## ZrNiGe2 [#31]
DFT (LDA) results
volume: 15.6 Å³ per atom

## Ba2FeTaO6 [#123]
SevenNet-0 (machine-learned potential) results
remark: not the ground state
volume: 13.9 Å³ per atom

## MnP-type NiGe
DFT-PBE results
volume: 13.7 Å³ per atom
experiment: volume 13.40 Å³/atom (diffraction)

## chalcopyrite CuAlS2
DFT-PBE results
volume: 18.9 Å³ per atom
experiment: volume 18.38 Å³/atom (diffraction)

## Ag2TiWO6 [#146]
DFT-PBE results
volume: 12.0 Å³ per atom

## BaNbO3 [#166]
DFT-PBE results
volume: 14.1 Å³ per atom
experiment: BaNbO3 (Pm-3m): volume 13.18 Å³/atom (diffraction)

## Fe3Ni2 [#166]
DFT-PBEsol results
volume: 11.0 Å³ per atom

## BC8 Si
SevenNet-l3i5 (machine-learned potential) results
volume: 18.5 Å³ per atom
experiment: volume 18.26 Å³/atom (diffraction)

## Na5LiC6 [Imm2]
PET-OMat-S (machine-learned potential) results
volume: 17.2 Å³ per atom

## Nb3Te4 [#176]
DFT-PBE results
volume: 26.2 Å³ per atom
experiment: volume 25.69 Å³/atom (diffraction)

## ZB InP
DFT-PBEsol results
volume: 25.3 Å³ per atom
experiment: volume 25.27 Å³/atom (diffraction)

## InGaAl4N6 [Cm]
MACE-MPA-0 (machine-learned potential) results
volume: 11.6 Å³ per atom

## AgBiAsI [#156]
DFT-PBE results
volume: 29.8 Å³ per atom

## TiSnGe4Si2O16 [Pmm2]
DFT-r2SCAN results
volume: 9.4 Å³ per atom

## ZrSnS4 [#10]
SevenNet-0+D3(BJ) (machine-learned potential) results
volume: 21.8 Å³ per atom

## 2H-GaP
rSCAN results
volume: 20.5 Å³ per atom
experiment: GaP (F-43m): volume 20.24 Å³/atom (diffraction)